Calculated properties

PET-OMat-S (machine-learned potential) gives Mn2OS in P-6m2 (at 10 GPa) a volume of 13.8 Å³/atom. PBEsol gives ordered NiSi0.25Ge0.75 in Pmn21, No. 31 a volume of 12.8 Å³/atom. LDA gives TiZrBa2O6 in Pmm2, No. 25 (+2% biaxial strain in the (001) plane) a volume of 13.9 Å³/atom. PET-OMat-S (machine-learned potential) gives 6H-ZnS (-3% biaxial strain in the (0001) plane) a volume of 19.4 Å³/atom. Experiment gives unstrained ZnS (4-layer polytype, P63mc) a volume of 19.81 Å³/atom (diffraction). Stillinger-Weber (force field) predicts that ordered Hg0.5Zn0.5S in P3m1, No. 156 has a volume of 22.3 Å³/atom. optB88-vdW gives Ag2In in P63/mmc (at 2.5 GPa) a volume of 19.3 Å³/atom. PBEsol gives ordered In0.5Al1.5O3 in R32, No. 155 (-1% biaxial strain in the (0001) plane) a volume of 9.4 Å³/atom. PBE predicts that CuPt-ordered InGaAs2 in R3m has a volume of 26.7 Å³/atom. PBE gives CsCl-type RuSi in Pm-3m, No. 221 a volume of 12.7 Å³/atom. Stillinger-Weber (force field) predicts that Zn5CdS5Se in P3m1, No. 156 (+1% biaxial strain in the (11-20) plane) has a volume of 21.3 Å³/atom. SevenNet-l3i5 (machine-learned potential) gives Pt2Pd2GeNi in Pmmm, No. 47 a volume of 16.6 Å³/atom. PBE+U gives Rb2Bi2Mn2O7 in P-3m1 a volume of 21.8 Å³/atom. revPBE predicts that ZrCu in Cmcm, No. 63 has a volume of 17.9 Å³/atom. PBEsol gives Sn3Mg2O5 in R3m, No. 160 a volume of 15.3 Å³/atom. SevenNet-0 (machine-learned potential) gives GaSiTaO6 in P42nm, No. 102 (at 7.5 GPa) a volume of 9.8 Å³/atom. PW91 gives ordered In0.5Al0.5P in P-4m2, No. 115 (+1% biaxial strain in the (001) plane) a volume of 23.6 Å³/atom.